DFT results

compound	space group	system	functional	remark	result	expt.
W2SeTe3	-	sheet, +3% uniaxial strain in its plane, at right angles to a shortest lattice vector	r²SCAN	doubtful	ionization energy 4.83 eV	-
In2Ge2O7	Fd-3m	-1% biaxial strain in the (110) plane	PBEsol0	-	calculated smallest direct gap 3.829 eV	unstrained In2Ge2O7 (C2/m): band gap = 4.43 eV
SnTiBa2O6	Fm-3m, No. 225	+0.8% biaxial strain parallel to (001)	GGA-PBEsol	-	static dielectric constant 34.0	-
NbTiHfN3	P-3m1, No. 164	under uniaxial strain of -1.5% in the [0001] direction	LDA	-	density of states within about 0.4 eV of the Fermi level 0.392 states/eV per atom	-
Al5Mo	R-3c, No. 167	-	GGA-PBEsol	-	volume 15.2 Å³ per atom	volume = 15.47 Å³/atom (diffraction)
AlCu2Ag	R-3m, No. 166	-	GGA-PBE	-	formation energy -0.08 eV per atom	-
AlGaAs2	P3m1, No. 156	-	GGA-PBEsol	-	calculated smallest direct gap 0.695 eV	-
GeSi5N8	Pm	+2.25% shear strain between [010] and [001]	HSE06@PBE	-	calculated band gap 5.59 eV	-